First-principles data

wurtzite AlN doped with Si (6.25% of cation sites), charge-compensated by cation vacancies (2.08% of cation sites), (0001) film, in-plane biaxial strain +1%, a single quasi-random Al44Si3N48 configuration
functional: r2SCAN+rVV10
remark: not checked against measurements
lattice constant a: 3.126 Å
lattice constant c: 4.937 Å

(Mg, Hf)-codoped w-GaN with Mg on 8.33% and Hf on 8.33% of cation sites, (0001) film, in-plane biaxial strain -2%, a single quasi-random Ga40Mg4Hf4N48 configuration
functional: r2SCAN
remark: not checked against measurements
lattice constant a: 3.171 Å
lattice constant c: 5.268 Å

zinc blende AlN with Zn on 8.33% of the cation sites and Ti on 8.33% of the cation sites, stress-free, one quasi-random Al40Zn4Ti4N48 cell
functional: LDA
remark: not checked against measurements
lattice constant a: 4.373 Å

Zn,W-codoped polar orthorhombic ZrO2 (Pca2₁) with 3.12% Zn and 3.12% W on the cation sites, 0 GPa, Zr30ZnWO64 quasirandom supercell, single configuration
functional: r2SCAN
remark: not checked against measurements
lattice constant a: 5.286 Å
lattice constant b: 5.064 Å
lattice constant c: 5.092 Å

RP-type layered perovskite Ba3Hf2O7, (001) film coherently strained by 0% in plane, I4/mmm, undistorted RP cell frame with a ≤ b
functional: PBEsol
remark: not checked against measurements
lattice constant a: 4.156 Å
lattice constant b: 4.156 Å
lattice constant c: 21.627 Å
volume per formula unit: 186.81 Å³
mean bond angle at the anions that join octahedra: 178.9 degrees

(Mg, Ta)-codoped w-GaN with Mg on 4.17% and Ta on 2.08% of cation sites, 0 GPa, Ga45Mg2TaN48 quasirandom supercell, single configuration
functional: LDA
remark: not checked against measurements
lattice constant a: 3.166 Å
lattice constant c: 5.149 Å

wurtzite AlN with Gd on 16.7% of the cation sites, (0001) film at -2% biaxial strain, one quasi-random Al40Gd8N48 cell
functional: r2SCAN+rVV10
remark: not checked against measurements
lattice constant a: 3.163 Å
lattice constant c: 5.183 Å

polar orthorhombic (Pca21) Hf0.5Zr0.5O2 with Al on 6.25% of the cation sites, Ga on 6.25% of the cation sites and compensating vacancies on 3.12% of the O sites, stress-free, one quasi-random Hf14Zr14Al2Ga2O62 cell
functional: LDA
remark: not checked against measurements; the polar phase is strongly distorted
lattice constant a: 5.188 Å
lattice constant b: 4.968 Å
lattice constant c: 5.005 Å

layered hexagonal (held flat) GaN, clamped to the wurtzite phase's (0001) plane at +3% biaxial strain
functional: r2SCAN
remark: not checked against measurements
lattice constant a: 3.279 Å
lattice constant c: 4.811 Å

perovskite SrTiO3:N,F (1 N_O + 1 F_O per 8 f.u.), lowest-energy config. found, stress = 0, SG P1, pseudocubic a ≤ b ≤ c
functional: PBEsol
remark: not checked against measurements; its symmetry isn't settled
lattice constant a: 3.875 Å
lattice constant b: 3.876 Å
lattice constant c: 3.953 Å
volume per formula unit: 59.37 Å³
mean bond angle at the anions that join octahedra: 169.8 degrees
largest deviation of a cell angle from 90°: 0.1 degrees

rutile TiO2 with 1 V for Ti and 1 N for O in 8 formula units, lowest arrangement found, stress-free, space group Cm, the ideal rutile cell's axes a ≤ b
functional: PBEsol
remark: not checked against measurements
lattice constant a: 4.604 Å
lattice constant b: 4.604 Å
lattice constant c: 2.934 Å
volume per formula unit: 31.10 Å³
largest deviation of a cell angle from 90°: 0.8 degrees

RP-type layered perovskite Sr3Ti2O7, (001) film coherently strained by -1% in plane, I4/mmm, undistorted RP cell frame with a ≤ b
functional: r2SCAN+rVV10
remark: not checked against measurements
lattice constant a: 3.852 Å
lattice constant b: 3.852 Å
lattice constant c: 20.430 Å
volume per formula unit: 151.54 Å³
mean bond angle at the anions that join octahedra: 178.6 degrees

zb-Al0.67Sc0.33N with 18.8% of the cations replaced by Ca and 6.25% of the N sites left vacant for charge compensation, 0 GPa, Al23Sc16Ca9N45 quasirandom supercell, single configuration
functional: r2SCAN+rVV10
remark: not checked against measurements
lattice constant a: 4.678 Å

AuCa3 [Pnma], cell edges c, a, b in order of increasing length
functional: r2SCAN
lattice constant a: 7.775 Å
lattice constant b: 9.922 Å
lattice constant c: 6.828 Å
measured: a = 7.795, b = 10, c = 6.78 Å (diffraction, on the paper's own axes)

AlN (wurtzite), Sc content 16.7% of cation sites, (0001) film, in-plane biaxial strain -1%, a single quasi-random Al40Sc8N48 configuration
functional: LDA
remark: not checked against measurements
lattice constant a: 3.131 Å
lattice constant c: 4.999 Å

Pb [Fm-3m]
functional: r2SCAN
lattice constant a: 4.994 Å
measured: a = 4.949 Å (fcc)